{"formula": "Ga5IrSi3O15", "sg": "P21/m", "xc": "DFT-HSE06", "theoretical minimum direct band gap [eV]": 3.19, "bandgap calculated with spin–orbit coupling (SOC) [eV]": 2.95, "volumetric mass density [g/cm³]": 5.22, "formation energy ΔE_cp relative to the most competing phases [meV/atom]": 61}
{"formula": "OsGe", "sg": "P2₁3", "xc": "DFT-HSE06", "theoretical minimum direct band gap [eV]": 0.99, "bandgap calculated with spin–orbit coupling (SOC) [eV]": 0.53}
{"formula": "Mg₂Ge₃O₈", "sg": "R3̄m", "xc": "DFT-HSE06", "theoretical minimum direct band gap [eV]": 5.55, "volumetric mass density [g/cm³]": 4.94, "formation energy ΔE_cp relative to the most competing phases [meV/atom]": 35}
{"formula": "Hf₂B₂O₇", "sg": "P1̄", "xc": "DFT-HSE06", "theoretical minimum direct band gap [eV]": 5.96}
{"formula": "MoFeSn", "sg": "F4̄3m", "xc": "DFT-HSE06", "theoretical minimum direct band gap [eV]": 1.19, "bandgap calculated with spin–orbit coupling (SOC) [eV]": 0.47}
{"formula": "Mg2ZnAs2", "sg": "P42mc", "xc": "r²SCANh", "theoretical minimum direct band gap [eV]": 1.49, "volumetric mass density [g/cm³]": 3.88, "formation energy ΔE_cp relative to the most competing phases [meV/atom]": 42}
{"formula": "Li₂BeGeSe₄", "sg": "I4̄", "xc": "DFT-HSE06", "theoretical minimum direct band gap [eV]": 3.26, "bandgap calculated with spin–orbit coupling (SOC) [eV]": 2.76}
{"formula": "BaP₂N₄", "sg": "P6₃22", "xc": "DFT-HSE06", "theoretical minimum direct band gap [eV]": 4.42}
{"formula": "LaBO3", "sg": "R3m", "xc": "r²SCAN+rVV10", "theoretical minimum direct band gap [eV]": 4.93}
{"formula": "HfGeO₄", "sg": "I4₁/a", "xc": "DFT-HSE06", "theoretical minimum direct band gap [eV]": 6.31, "bandgap calculated with spin–orbit coupling (SOC) [eV]": 6.16}
{"formula": "HgPdF6", "sg": "R-3", "xc": "DFT-HSE06", "theoretical minimum direct band gap [eV]": 3.70}
{"formula": "BiScO4", "sg": "P2/c", "xc": "DFT-HSE06", "theoretical minimum direct band gap [eV]": 2.71, "bandgap calculated with spin–orbit coupling (SOC) [eV]": 2.76}
{"formula": "Rb₄MgMoN₄", "sg": "I222", "xc": "DFT-HSE06", "theoretical minimum direct band gap [eV]": 3.04, "bandgap calculated with spin–orbit coupling (SOC) [eV]": 2.84}
{"formula": "Lu₂CrO₆", "sg": "C2/c", "xc": "DFT-HSE06", "theoretical minimum direct band gap [eV]": 2.05}
{"formula": "ThSiC2", "sg": "P212121", "xc": "DFT-HSE06", "theoretical minimum direct band gap [eV]": 1.51, "bandgap calculated with spin–orbit coupling (SOC) [eV]": 1.10}
{"formula": "KGd₃O₂NI₃", "sg": "Fmmm", "xc": "HSEsol", "theoretical minimum direct band gap [eV]": 3.18, "bandgap calculated with spin–orbit coupling (SOC) [eV]": 3.13, "volumetric mass density [g/cm³]": 5.93, "formation energy ΔE_cp relative to the most competing phases [meV/atom]": 44}
{"formula": "thiogallate-type CdAl₂S₄", "experimental value": "band gap 3.82 eV (single crystal, 295 K, transmittance and reflectance), band gap 4.2 eV (tetragonal, approximate), density 3.06 g/cm³ (thiogallate)", "xc": "HSEsol", "theoretical minimum direct band gap [eV]": 4.01, "bandgap calculated with spin–orbit coupling (SOC) [eV]": 3.96, "volumetric mass density [g/cm³]": 3.16}
{"formula": "SrBS₂", "sg": "C2/m", "xc": "DFT-HSE06", "theoretical minimum direct band gap [eV]": 1.73, "bandgap calculated with spin–orbit coupling (SOC) [eV]": 1.73}
{"formula": "BaWS₄", "sg": "I4₁/acd", "xc": "DFT-HSE06", "theoretical minimum direct band gap [eV]": 2.85}
{"formula": "GeSi7", "sg": "P63mc", "xc": "DFT-HSE06", "theoretical minimum direct band gap [eV]": 0.79, "bandgap calculated with spin–orbit coupling (SOC) [eV]": 0.76}
{"formula": "Ra₃Si₂Te₂", "sg": "P2/c", "xc": "r²SCANh", "theoretical minimum direct band gap [eV]": 1.90, "bandgap calculated with spin–orbit coupling (SOC) [eV]": 1.84, "volumetric mass density [g/cm³]": 5.29, "formation energy ΔE_cp relative to the most competing phases [meV/atom]": 101}
{"formula": "Zn9O8(OH)F", "sg": "P1", "xc": "HSE06+D3", "theoretical minimum direct band gap [eV]": 2.53, "volumetric mass density [g/cm³]": 5.51}
{"formula": "Be3WN4", "sg": "Pmn21", "xc": "DFT-HSE06", "theoretical minimum direct band gap [eV]": 4.54, "bandgap calculated with spin–orbit coupling (SOC) [eV]": 4.13, "volumetric mass density [g/cm³]": 6.27, "formation energy ΔE_cp relative to the most competing phases [meV/atom]": 47}
{"formula": "SrCa₂Pb₄S₇", "sg": "P1", "xc": "DFT-HSE06", "theoretical minimum direct band gap [eV]": 2.42}
{"formula": "BiCuF8", "sg": "P-1", "xc": "HSE06+D3", "theoretical minimum direct band gap [eV]": 3.55, "bandgap calculated with spin–orbit coupling (SOC) [eV]": 3.55, "volumetric mass density [g/cm³]": 5.09, "formation energy ΔE_cp relative to the most competing phases [meV/atom]": 12}
{"formula": "YSn2O3Cl", "sg": "P4/nmm", "xc": "DFT-HSE06", "theoretical minimum direct band gap [eV]": 2.65}
{"formula": "LaAg3O6", "sg": "P21/m", "xc": "DFT-HSE06", "theoretical minimum direct band gap [eV]": 2.56}
{"formula": "Na2HgSiO4", "sg": "Pc", "xc": "DFT-HSE06", "theoretical minimum direct band gap [eV]": 3.17}
{"formula": "FeSe₂", "sg": "Pa3̄", "xc": "DFT-HSE06", "theoretical minimum direct band gap [eV]": 1.52}
{"formula": "Ag₄CdHf₂OF₁₂", "sg": "C2/m", "xc": "DFT-HSE06", "theoretical minimum direct band gap [eV]": 3.81, "bandgap calculated with spin–orbit coupling (SOC) [eV]": 3.70}
{"formula": "Ag2VO2(AsO4)", "sg": "P-1", "xc": "DFT-HSE06", "theoretical minimum direct band gap [eV]": 2.94, "bandgap calculated with spin–orbit coupling (SOC) [eV]": 2.86}
{"formula": "MgTa₂O₆", "sg": "Pbcn", "experimental value": "MgTa2O6 (P42/mnm): band gap 4.28 eV (absorption edge in optical transmission)", "xc": "DFT-HSE06", "theoretical minimum direct band gap [eV]": 4.85}